First-principles data

WC predicts that a (100) film of YPO4 (about 10 Å thick) has a conduction band minimum below the vacuum level of 2.26 eV.

PET-OMAD-S (machine-learned potential) gives orthorhombic GeSc₂Se₂Te₂ in Imm2 an E_f of -0.99 eV atom⁻¹.

DFT (PBEsol) predicts that Ag2F in P-3m1 has an electronic DOS in a window of about ±0.2 eV centered on the Fermi energy of 0.120 states/eV per atom.

PET-OMAD-S (machine-learned potential) predicts that an isolated sheet of Ga₈Te₃SeS₄ has an E_f of -0.48 eV atom⁻¹.

rev-vdW-DF2 predicts that monoclinic ordered Ge₀.₂Sn₀.₈ in C2/m has an electronic DOS in a window of about ±0.4 eV centered on the Fermi energy of 0.099 states/eV per atom.

hybrid DFT (HSE06) gives a neutral W-on-Se antisite in 2H-WSe2 in P63/mmc (under +0.5% of biaxial strain in the (0001) plane, 24-atom cell) (remark: doubtful) a total magnetic moment per cell of 0.500 Bohr magnetons and a largest local spin magnetic moment μ_spin of 0.581 Bohr magnetons.

DFT (r2SCAN) gives a rhombohedral CdGePAs(112̄0) slab in R3m (10.2 Å film) an ionisation energy of 4.98 eV.

PET-MAD-S 1.6 (machine-learned potential) gives a Se_As center in tetragonal MgCuAs in P4/nmm (1 in 8) a ΔE_sub of -0.27 eV.

DFT (PBE) gives a monoclinic Ge₄SSeTe₂(0 1 0) slab in Cm (6.0 Å film) an ionisation energy of 4.76 eV.

DFT (PBEsol) gives tetragonal IrCoCdSi in P4mm a wavenumber of the lowest-lying optical phonon at the Brillouin zone centre (negative if imaginary) of 86.97 cm-1.

PBEsol+D3(BJ) predicts that a sheet of AlGaTe2 has a conduction band minimum below the vacuum level of 3.43 eV.

PBE+D3(BJ) predicts that an As_Se center (next to 3 Mo) in hexagonal ordered Mo₀.₅W₀.₅Se₂ in P6̄m2 (1 in 16) has a calculated largest gap near EF of 0.557 eV and a calculated energy gap between occupied and unoccupied states of 0.000 eV. In the lab, Mo0.5W0.5Se2 (monolayer, P63/mmc) shows an optical gap of 1.63 eV (monolayer, 12 K, photoluminescence).

DFT (PBEsol) gives tetragonal Ga₂AlP₃ in I4̄m2 a mean atomic volume of 20.2 Å³ per atom.

PBE+D4 gives a rhombohedral ordered K₀.₅Na₀.₅I(112̄0) slab in R3̄m (7.1 Å film) an ionisation energy of 5.25 eV.

DFT (r2SCAN) predicts that Ta2NbV3N6 in P-6 (remark: doubtful: it includes the strain energy of another functional's geometry) has an energy of mixing ΔE_mix (reference states: TaVN₂ and NbVN₂, both in space group P6̄) of -5.011 meV/atom.

DFT (PBE) gives a tetragonal ordered Al₀.₅Ga₀.₅As(1 0 0) slab in P4̄m2 (6.1 Å film) an ionisation energy of 5.18 eV.

PET-OMAD-S (machine-learned potential) predicts that rocksalt LiCl has a mean atomic volume of 16.2 Å³ per atom. Experiment gives LiCl (Fm-3m) a volume of 17.00 Å³/atom (diffraction).

DFT (PBEsol) gives a MnP-type PtSi(0 0 1) slab (5.9 Å film) a ⟨dNN⟩ of 2.405 Å, a geometric slab thickness excluding atomic radii of 4.838 Å and a shortest interatomic contact of 2.382 Å.

vdW-DF2 predicts that Ga substituting for Cd in wurtzite CdTe in P63mc (5.56% Ga) (remark: doubtful) has a total magnetic moment per cell of 0.481 Bohr magnetons and a largest local spin magnetic moment μ_spin of 0.082 Bohr magnetons.

rev-vdW-DF2 gives a sheet of SnBiSbTe4 in R3m (1 layer) a cleaving energy of 0.34 J/m2.

PBE+D3(BJ) gives an isolated sheet of monoclinic Mo₃ReS₈ in Cm (1 layer) an electron work function of 4.39 eV.

PET-OMat-S (machine-learned potential) gives monoclinic CdNi₂Br₆ in C2/m (remark: doubtful: it includes the strain energy of another functional's geometry) an E_f of -0.66 eV atom⁻¹.

revPBE+D3(BJ) predicts that tetragonal LiAgS in I4/mmm (remark: doubtful: it includes the strain energy of another functional's geometry) has an E_f of -0.64 eV atom⁻¹.

DFT (PBEsol) predicts that a tetragonal VTaO₄(1 0 0) slab in I4̄m2 (3.9 Å film) has an electron work function of 4.59 eV.